Within rVV10, ordered Zr0.5Ti0.5Zn2 [F-43m, no. 216] (+2.25% biaxial strain in the (001) plane) is found to have a density of states within about 0.2 eV of the Fermi level of 0.708 states/eV per atom, a spin polarisation near the Fermi level of -23.16 % and a largest spin moment on one atom of 1.023 μB.
Within PET-OMat-S (machine-learned potential), MgZn6Se7 [R3m] is found to have an elastic constant C44 of 21.32 GPa, a Poisson's ratio (Hill average) of 0.298, a longitudinal speed of sound in a polycrystal of 4.274 km/s, a transverse speed of sound in a polycrystal of 2.291 km/s and an elastic Debye temperature of 263.8 K.
Within r2SCAN-L, V4GaGeC2 [P-6m2] is found to have a density of states within about 0.2 eV of the Fermi level of 0.558 states/eV per atom.
Within r2SCAN meta-GGA, Lu2O2S [P6_3/mmc, no. 194] is found to have a lowest optical phonon at the zone centre (negative if imaginary) of 75.35 cm⁻¹, a mean lattice thermal conductivity at 300 K of 16.07 W/(m K), a lattice thermal conductivity across the c axis at 300 K of 18.23 W/(m K), a lattice thermal conductivity along the c axis at 300 K of 11.75 W/(m K) and a mean lattice thermal conductivity at 300 K with a single isotope of each element of 16.12 W/(m K).
Within PET-OMat-S (machine-learned potential), Ge2BiGaTe5 [Cm, no. 8] is found to have an energy of formation of -0.1 eV/atom.
LaNiGa3 [I4mm, no. 107] was studied in HSE06 hybrid DFT, where its lowest optical phonon at the zone centre (negative if imaginary) equals 85.94 cm⁻¹.
HfZr2SiC4 [P3m1] (-1.5% biaxial strain in the (11-20) plane) was studied in DFT (PBEsol) (remark: doubtful), where its mean electronic relative permittivity equals 15.56 and its long-wavelength refractive index (mean over directions) equals 3.944.
TaNbAg [P4/nmm, no. 129] was studied in DFT (PBEsol), where its density of states within about 0.2 eV of the Fermi level equals 0.651 states/eV per atom, its shear modulus (Hill average) equals 52.23 GPa, its Young's modulus (Hill average) equals 142.8 GPa, its elastic constant C11 equals 240.3 GPa, its elastic constant C12 equals 153.9 GPa and its elastic constant C13 equals 141.9 GPa.
Within DFT (PBEsol), AlSb [P4_2/mnm, no. 136] (-1% uniaxial strain along [110]) (remark: without LO-TO splitting) is found to have a top optical phonon of 330 cm-1. Experimentally, unstrained AlSb (F-43m) has a highest zone-centre phonon of 319 cm⁻¹ (infrared reststrahlen reflectivity).
HfZrPt4Ni2 [I4/mmm, no. 139] was studied in PET-OMat-S (machine-learned potential), where its volume equals 15 Å³/atom.
Within r2SCAN meta-GGA, BaCaC4N4S4 [C2] is found to have a volume of 20 Å³/atom.
SnP3 [Pmm2, no. 25] was studied in HSE06 hybrid DFT, where its calculated band gap equals 0.0 eV.
Al4PAsSb2 [R3m, no. 160] (+2.4% shear strain between [1-100] and [11-20]) was studied in optB86b-vdW, where its energy relative to the unstrained cell equals 1.704 meV/atom and its shear stress equals 0.884 GPa.
RhAu2Zn3 [P4/mmm, no. 123] was studied in HISS, where its density of states within about 0.4 eV of the Fermi level equals 0.189 states/eV per atom.
Within DFT-LDA, Rh3NiGa2 [P-3m1, no. 164] is found to have a calculated band gap of 0.0 eV.
ordered Pd4Sn0.5Ge0.5 [C2/m, no. 12] was studied in MACE-MPA-0 (machine-learned potential), where its bulk modulus equals 135 GPa.
Within r2SCAN+SOC, PdAl3 [P2_1/m, no. 11] is found to have a density of states within about 0.2 eV of the Fermi level of 0.306 states/eV per atom.
Within DD-r2SCANH, Ga4Se3S [P63mc] (-1.2% biaxial strain in the (0001) plane) is found to have a calculated band gap of 2.4 eV.
Within DFT (PBEsol), MgHg2S3 [Immm, no. 71] is found to have an energy of formation of -0.5 eV/atom.
Within r2SCAN meta-GGA, Y2BiSbSe6 [Pm] (on the lattice of Y2BiSbS6) (remark: doubtful) is found to have a mean electronic relative permittivity of 12.55 and a long-wavelength refractive index (mean over directions) of 3.543.
Within DFT (PBEsol), Ag2S [Cmcm, no. 63] is found to have an elastic Debye temperature of 144.9 K. As measured, Ag2S (α, monoclinic, P21/c) has a Debye temperature of 70 K.
Zn4STe3 [R3m] was studied in DFT-LDA (remark: doubtful: it includes the strain energy of another functional's geometry), where its energy of formation equals -0.3 eV/atom.
Within r2SCAN+D3(BJ), Bi2S2Te [C2/m, no. 12] (-0.75% uniaxial strain along [100]) (remark: without LO-TO splitting) is found to have a top optical phonon of 245 cm-1.
Ti2N [Cmcm, no. 63] was studied in HSE06 hybrid DFT (remark: doubtful: it includes the strain energy of another functional's geometry), where its energy of formation equals -1.4 eV/atom. When Ti2N (P42/mnm) is measured, the formation enthalpy is -397.4 kJ/mol (handbook value quoted as experimental).